First-principles data

- Li7Lu7Cd2O16 (Cm): DFT-HSE06 calculated min. direct gap 4.59 eV, calculated density 7.50 g/cm3
- NaLaYb2O4 (I4/mmm): DFT-HSE06 calculated min. direct gap 1.24 eV
- CsNaHfF6 (F-43m): DFT-HSE06 calculated min. direct gap 9.45 eV, calculated density 4.31 g/cm3, formation energy ΔEcp relative to the most competing phases 16 meV/atom
- Cs2PbMnF6 (R-3m): r²SCAN+U calculated min. direct gap 4.32 eV
- PbMnO3 (P4mm): r²SCANh calculated min. direct gap 1.20 eV, calculated density 8.59 g/cm3
- Gd2CBr2 (P-3m1): HSE06+D3 calculated min. direct gap 1.00 eV, calculated density 6.87 g/cm3
- MgBeSe2 (I-42d): DFT-HSE06 calculated min. direct gap 3.65 eV
- SiHTe (R-3): DFT-HSE06 calculated min. direct gap 2.76 eV
- NaCaAs (P-62m): DFT-HSE06 calculated min. direct gap 1.66 eV
- RbK4AlO4 (Pmmn): DFT-HSE06 calculated min. direct gap 3.31 eV
- Cs3PS3 (P2_13): HSEsol calculated min. direct gap 3.30 eV, calculated density 3.43 g/cm3, formation energy ΔEcp relative to the most competing phases 32 meV/atom
- BaFe2S3 (Cmcm): DFT-HSE06 calculated min. direct gap 2.28 eV
- β-TeO2 (Pbca): DFT-r2SCAN calculated min. direct gap 2.70 eV; vs experiment: optical gap 3.7 eV (optical absorption)
- Ba3WO6 (Fm-3m): DFT-HSE06 calculated min. direct gap 4.13 eV
- LaPtAsO6 (P312): DFT-HSE06 calculated min. direct gap 4.28 eV
- Na2PtS3 (C2/m): DFT-PBE calculated min. direct gap 1.25 eV
- Li3TcO4 (I-42m): DFT-HSE06 calculated min. direct gap 3.05 eV
- RaYCuSe3 (Cmcm): DFT-HSE06 calculated min. direct gap 2.15 eV
- Mg2CdMoO6 (R3): DFT-HSE06 calculated min. direct gap 3.53 eV
- KBCl4 (P6_3): DFT-PBE calculated min. direct gap 5.48 eV
- CsNaO (Cmcm): DFT-r2SCAN calculated min. direct gap 1.75 eV
- Li3RuO3 (P1): DFT-HSE06 calculated min. direct gap 1.81 eV
- V4S3Br2 (P-3m1): r²SCAN+rVV10 calculated min. direct gap 1.30 eV
- CsCoO2 (Cmce): r²SCAN+U calculated min. direct gap 1.82 eV
- Ba2AsP5 (Cm): DFT-HSE06 calculated min. direct gap 1.22 eV
- MgOsO4 (Cmmm): DFT-HSE06 calculated min. direct gap 1.72 eV
- Rb3Mg2Cl4F7 (I4/mmm): DFT-HSE06 calculated min. direct gap 4.24 eV
- Suzuki-type Na6MnCl8: DFT-r2SCAN calculated min. direct gap 3.78 eV
- TlSnF7 (R3): DFT-HSE06 calculated min. direct gap 3.63 eV
- LiInW2O8 (P2/c), no spin: r²SCANh calculated min. direct gap 4.63 eV, calculated density 7.53 g/cm3; vs experiment: LiInW2O8 (C2/c): density 7.42 g/cm³ (X-ray density, X-ray diffraction)
- BaLaGaO4 (Pnma): HSEsol calculated min. direct gap 5.63 eV, calculated density 6.45 g/cm3, formation energy ΔEcp relative to the most competing phases 29 meV/atom
- LaTeI (P2_1/c): DFT-HSE06 calculated min. direct gap 2.32 eV